{"compound": "2H-barium nickelate", "system": "(101̄0) plane strained biaxially by +1.5%", "method": "vdW-DF-C09", "atomic volume [Å3/atom]": 13, "observed": "unstrained BaNiO3 (P63/mmc): volume 13.20 Å³/atom (diffraction)"}
{"compound": "hexagonal niobium dioxide", "space_group": "P6₃/mmc", "method": "HSE06+D3(BJ)", "calculated band gap [eV]": 0.0, "observed": "NbO2 (I41/a): band gap 0.88 eV"}
{"compound": "monoclinic ZnSnSbP", "space_group": "Cc", "method": "LAK", "remark": "doubtful: it includes the strain energy of another functional's geometry", "enthalpy of mixing ΔH_mix from the I4̄2d end members ZnSnP₂ and ZnSnSb₂ [meV/atom]": 39.65}
{"compound": "tetragonal ScAu₂NiB", "space_group": "P4/mmm", "method": "SevenNet-0 (machine-learned potential)", "stiffness matrix element C11 [GPa]": 263.9, "stiffness matrix element C12 [GPa]": 94.31, "stiffness matrix element C13 [GPa]": 112.9, "stiffness matrix element C33 [GPa]": 317.2, "stiffness matrix element C44 [GPa]": -10.44}
{"compound": "hexagonal Y₂ScGa₆", "space_group": "P6/mmm", "method": "TM", "remark": "doubtful: it relaxed to a cell whose proportions differ from the given one's by over 8%", "ΔEf [eV per atom]": -0.7}
{"compound": "hexagonal TiNiGe", "space_group": "P6̄m2", "method": "MS-B86bl", "density of electronic states g(E) within roughly 0.2 eV on either side of the Fermi level [states/eV per atom]": 0.644, "average electron speed at the Fermi level [10⁵ m/s]": 3.113}
{"compound": "orthorhombic K₂PdO₂", "space_group": "Immm", "method": "hybrid DFT (HSE06)", "atomic volume [Å3/atom]": 16}
{"compound": "B2CO", "space_group": "I-42d", "method": "evGW0@r2SCAN", "calculated direct band gap [eV]": 5.405}
{"compound": "rhombohedral Y₃N", "space_group": "R3̄c", "method": "hybrid DFT (HSE06)", "density of electronic states g(E) within roughly 0.2 eV on either side of the Fermi level [states/eV per atom]": 0.839}
{"compound": "monoclinic ZnHgO₂", "space_group": "C2/c", "system": "(001) plane strained biaxially by -1.5%", "method": "DFT-PBEsol", "wavenumber of the lowest-lying optical phonon at the Brillouin zone centre (negative if imaginary) [cm-1]": 41.52}
{"compound": "monoclinic GeSnO₄", "space_group": "Cc", "method": "DFT (r2SCAN)", "wavenumber of the lowest-lying optical phonon at the Brillouin zone centre (negative if imaginary) [cm-1]": 19.10, "mean high-frequency relative permittivity": 2.726, "orientationally averaged refractive index in the long-wavelength limit": 1.651}
{"compound": "BaPdF6", "space_group": "Fm-3m", "method": "HSE12s", "wavenumber of the lowest-lying optical phonon at the Brillouin zone centre (negative if imaginary) [cm-1]": -29.60}
{"compound": "trigonal TaTiMoS₆", "space_group": "P3m1", "method": "r2SCAN+D3(BJ)", "ΔEf [eV per atom]": -1.2}
{"compound": "tetragonal Mg₃Y₂Sc", "space_group": "P4/mmm", "method": "WC", "density of electronic states g(E) within roughly 0.2 eV on either side of the Fermi level [states/eV per atom]": 1.306}
{"compound": "tetragonal CsKS", "space_group": "P4₂/mmc", "method": "DFT-PBEsol", "θD from elastic constants [K]": 135.1}
{"compound": "GeBi4Te7", "space_group": "P-3m1", "system": "-1% biaxial strain in the (0001) plane", "method": "r2SCAN+rVV10", "a-axis length [Å]": 4.315, "lattice constant c [Å]": 24.68, "density ρ [g/cc]": 7.518, "average nearest-neighbor distance [Å]": 3.048, "minimum first-shell coordination distance d_min of Te [Å]": 2.990, "distance from Te to its farthest first-shell neighbor [Å]": 3.257, "observed": "unstrained GeBi4Te7 (GeSb4Te7 type, trigonal, P-3m1): a = 4.36 Å; unstrained GeBi4Te7 (hexagonal, P-3m1): density 7.61 g/cm³"}
{"compound": "VPd", "space_group": "P4/mmm", "method": "DFT-PBEsol", "remark": "without LO-TO splitting", "maximum zone-center phonon frequency (no LO-TO splitting) [cm-1]": 240}
{"compound": "tetragonal TaAu", "space_group": "P4/mmm", "method": "hybrid DFT (HSE06)", "ΔEf [eV per atom]": 0.0}
{"compound": "SbB3O6", "space_group": "C2", "method": "PET-OMAD-S (machine-learned potential)", "VRH shear modulus G [GPa]": 38.27, "Young's modulus (Voigt–Reuss–Hill average) [GPa]": 94.09, "Poisson's ratio (Hill)": 0.229, "longitudinal wave speed cL in a polycrystal [km/s]": 5.426, "transverse wave speed cT in a polycrystalline solid [km/s]": 3.216, "θD from elastic constants [K]": 473.6}
{"compound": "orthorhombic Hg₃S₂Se", "space_group": "Imm2", "method": "DFT (r2SCAN)", "atomic volume [Å3/atom]": 27}
{"compound": "orthorhombic Sr₂MgAu", "space_group": "Amm2", "method": "DFT-PBEsol", "bulk modulus B [GPa]": 28}
{"compound": "rhombohedral Mg₂Zn₃S₃Te₂", "space_group": "R3m", "method": "PET-OMat-S (machine-learned potential)", "wavenumber of the lowest-lying optical phonon at the Brillouin zone centre (negative if imaginary) [cm-1]": 23.69}
{"compound": "orthorhombic MoAgNi₂", "space_group": "Pmm2", "system": "at the lattice parameters of MoRuNi₂", "method": "DFT-PBEsol", "calculated band gap [eV]": 0.0}
{"compound": "KYIn2I3Cl3", "space_group": "P1", "method": "DFT (r2SCAN)", "remark": "doubtful", "hole conductivity effective mass (directional harmonic mean) [m_0]": 1.018}